## L12 TiPt3 in Pm-3m, Be substituting for Pt, 1 in 24
r²SCAN results
density of states N(E) averaged over approximately EF ± 0.4 eV: 0.826 states/eV per atom

## HfCoSi in Pnma, Co(Si)⁰ center, relative to the pure elements, supercell of 24 atoms
SevenNet-l3i5 (machine-learned potential) results
energy of formation: 1.91 eV

## V3Ni2 (110) surface in I4/mmm, 5.3 Å thick film
r²SCAN results
mean nearest-neighbour (NN) spacing: 2.449 Å
z_max − z_min of the slab's atomic positions: 3.446 Å
minimum nearest-neighbour distance: 2.442 Å

## Ni4Zn in I4/m
HSE06 results
remark: doubtful: it includes the strain energy of another functional's geometry
formation energy per atom: -0.10 eV atom⁻¹

## LaPtCu4 in F-43m, V(Cu)⁰ center, relative to the pure elements, supercell of 24 atoms
GGA-PBEsol results
energy of formation: 0.73 eV

## AgInTiS3 in Cmcm
r²SCAN results
volume: 21.6 Å3/atom

## In3GaAs4 (11-20) surface in P3m1, 6.3 Å thick film
HSE06 results
theoretical VBM–CBM gap: 1.61 eV
measured: bulk In3GaAs4 (alloy, F-43m): band gap = 0.57 eV (13 K, photoluminescence)

## CsKPdH4 in I-4m2, Sr(Cs) center, 1 in every 4 substituted
rVV10 results
remark: doubtful
net spin magnetic moment per cell: 0.000 Bohr magnetons
maximum local spin moment: 0.000 Bohr magnetons

## Nb3B2 in P4/mbm, Lu(Nb) center (6-fold site), 8.33% Lu substitution
optB88-vdW results
density of states N(E) averaged over approximately EF ± 0.4 eV: 0.397 states/eV per atom

## Sc5AsSe4 in Immm, neutral Se-on-Sc antisite (site 2 of 3), 30-atom cell, from the pure elements
GGA-PBEsol results
energy of formation: 2.47 eV

## MnRu2As in P4/mmm, As(Mn)⁰ center, relative to the pure elements, supercell of 32 atoms
r²SCAN+rVV10 results
energy of formation: 0.94 eV

## BaReF6 in R-3m, Mn(Re) center, 1 in every 8 substituted
GGA-PBEsol results
net spin magnetic moment per cell: 24 Bohr magnetons
maximum local spin moment: 2.515 Bohr magnetons

## zinc silicate in I-42m
r²SCAN results
volume: 12.3 Å3/atom
measured: Zn2SiO4 (R-3): volume = 12.46 Å³/atom (diffraction)

## Ga3AlP2Sb2 in Amm2
GGA-PBEsol results
theoretical gap between the highest occupied and lowest unoccupied levels: 0.180 eV

## Ba4SnF10 (101) surface in I4/m, 10.3 Å thick film
r²SCAN results
electron affinity χ: 0.45 eV

## V3Mo2Rh in P4/mmm, (110) surface, 8.6 Å film
LDA results
E_vac − EF: 4.53 eV

## popovite (Cu5As2O10)
PBEsol+DMFT results
largest persistent d-electron local moment in the paramagnet: 0.887 Bohr magnetons
largest instantaneous d-electron local moment: 0.951 Bohr magnetons

## Pt4Ag in R-3m
GGA-PBEsol results
density of states N(E) averaged over approximately EF ± 0.2 eV: 1.369 states/eV per atom

## TiCoAl in Cmcm
SevenNet-0 (machine-learned potential) results
remark: without LO-TO splitting
maximum zone-center phonon frequency (no LO-TO splitting): 328 cm-1

## Ta6TiC7 in R-3m
rSCAN results
density of states N(E) averaged over approximately EF ± 0.4 eV: 0.295 states/eV per atom

## ZrGe in Cmcm
HSE06 results
remark: doubtful: it includes the strain energy of another functional's geometry
formation energy per atom: -0.91 eV atom⁻¹

## ZrTiAs2Te2 in Imm2
TM results
density of states N(E) averaged over approximately EF ± 0.2 eV: 0.114 states/eV per atom

## LaAu3Al3, (100) slab, approximately 9 Å thick, indexed in the ordered unit cell, with Tl on the outermost Al sites
HSE06 results
theoretical VBM–CBM gap: 0.00 eV

## Sn4Bi2P in R-3m, neutral Sn vacancy (3-fold site), 28-atom cell
vdW-DF-C09 results
density of states N(E) averaged over approximately EF ± 0.4 eV: 0.487 states/eV per atom

## BaRh2In, (10-10) slab, approximately 12 Å thick, indexed in the ordered unit cell, with Cu on the outermost Rh sites
r²SCAN results
theoretical VBM–CBM gap: 0.00 eV

## cubic perovskite STO
GGA-PBEsol results
average high-frequency dielectric constant: 6.356
direction-averaged n(0): 2.521
birefringence (ne − no): 0.000
measured: electronic permittivity = 5.1 (cubic perovskite, single crystal, ellipsometry), refractive index = 2.49; SrTiO3 (phase not stated): size of the birefringence = 0.0024 (single crystal, fully 18O-substituted, approximate low-temperature maximum, under 1.40 kV/cm along [110], rotating analyzer)

## TiNi5As in P4/mmm, neutral As-on-Ni antisite (10-fold site), 28-atom cell
N12 results
density of states N(E) averaged over approximately EF ± 0.4 eV: 0.625 states/eV per atom

## Sr5Se4Te in I4/m
HSE12s+SOC results
theoretical min. direct gap: 3.082 eV

## CaCu2GeSe4 in I-42m, (100) surface, 9.1 Å film
LDA results
electron affinity χ: 3.93 eV

## NbTi2C3 (10-10) surface in P-3m1, 5.3 Å thick film
HSE12 results
E_vac − EF: 3.93 eV

## WMnFeAl in F-43m, V(Al)⁰ center, supercell of 32 atoms
HSE12s results
density of states N(E) averaged over approximately EF ± 0.4 eV: 0.369 states/eV per atom
near-EF spin polarization: -10.46 %
net spin magnetic moment per cell: 42.91 Bohr magnetons
maximum local spin moment: 3.813 Bohr magnetons

## La2PoH4 in R-3m, Bi(Po) center, 1 in every 4 substituted
HSE06 results
theoretical largest energy gap near the Fermi level: 1.264 eV
theoretical gap between the highest occupied and lowest unoccupied levels: 0.000 eV